Calculations on La$_3$SiN$_4$F (Pnma, #62) with r2SCANh yield a cell volume per atom of 14.7 Å3/atom.

Calculations on CaSn$_3$Ge$_4$Te$_8$ (Cm, #8) with r2SCAN+rVV10 yield a cell volume per atom of 29.3 Å3/atom.

With r2SCAN, we obtain for LiMgAlF$_6$ (P$\bar{3}$1c, #163) a cell volume per atom of 9.8 Å3/atom.

With r2SCAN, we obtain for RaBaSi (Pnma, #62) a cell volume per atom of 40.4 Å3/atom.

With r2SCAN+rVV10, we obtain for Cs$_2$ZrO$_3$ (cesium zirconate) (Cmcm, #63) a cell volume per atom of 21.3 Å3/atom.

With PBEsol, we obtain for PdAuTlPb (P3m1) a cell volume per atom of 22.6 Å3/atom.

With r2SCAN+rVV10, we obtain for RhPS (Pca2$_1$, #29) a cell volume per atom of 15.0 Å3/atom.

Calculations on ScZr4Si3 (I4/mcm) with r2SCAN yield a cell volume per atom of 19.2 Å3/atom.

Calculations on Sn3As4 (I-42m) with r2SCAN+rVV10 yield a cell volume per atom of 27.5 Å3/atom.

Calculations on SnGeBr$_8$ (F$\bar{4}$3m, #216) with r2SCAN+rVV10 yield a cell volume per atom of 35.1 Å3/atom.

With r2SCAN+rVV10, we obtain for Mo4Te5Se3 (Pm) a cell volume per atom of 24.0 Å3/atom.

With r2SCAN+U, we obtain for Cu$_2$MoO$_4$ (R$\bar{3}$, #148) a cell volume per atom of 14.6 Å3/atom.

With PBEsol, we obtain for ScPt$_3$B (Cmm2, #35) a cell volume per atom of 14.5 Å3/atom.

Calculations on CaNi2O4 (P21/m) with r2SCAN yield a cell volume per atom of 10.8 Å3/atom.

With HSE06, we obtain for CdBe$_3$Se$_4$ (Pmn2$_1$, #31) a cell volume per atom of 19.5 Å3/atom.

With r2SCAN, we obtain for CaAl$_2$Si$_2$O$_8$ (CAS2) (P$\bar{3}$c1, #165) a cell volume per atom of 12.8 Å3/atom. Experimentally, CaAl2Si2O8 (P-1) has a volume of 12.87 Å³/atom (diffraction).

Calculations on rock-salt mercury sulfide with r2SCAN yield a cell volume per atom of 21.0 Å3/atom. In the lab, HgS (F-43m) shows a volume of 25.05 Å³/atom (diffraction).

Calculations on Mg$_3$VS$_4$ (R$\bar{3}$m, #166) with r2SCAN+rVV10 yield a cell volume per atom of 17.1 Å3/atom.

Calculations on Sr$_3$Hg$_3$Sb$_4$ (P2$_1$/m, #11) with r2SCAN yield a cell volume per atom of 32.4 Å3/atom.

With r2SCAN+U, we obtain for NiB4O7 (F-43m) a cell volume per atom of 8.1 Å3/atom.

Calculations on PrAc$_2$RhO$_7$ (Cmcm, #63) with r2SCAN yield a cell volume per atom of 15.0 Å3/atom.

Calculations on TaMo$_2$S$_6$ (P6$_3$/mcm, #193) with r2SCAN yield a cell volume per atom of 19.2 Å3/atom.

With r2SCAN, we obtain for monoclinic tungsten trioxide (P2$_1$/c, #14) (spin-unpolarized) a cell volume per atom of 13.3 Å3/atom. As measured, WO3 (P21/c) has a volume of 13.22 Å³/atom (diffraction).

With r2SCAN+rVV10, we obtain for As4S6 (Fd-3m) a cell volume per atom of 31.9 Å3/atom. Experimentally, As4S6 (P21/c) has a volume of 23.14 Å³/atom (diffraction).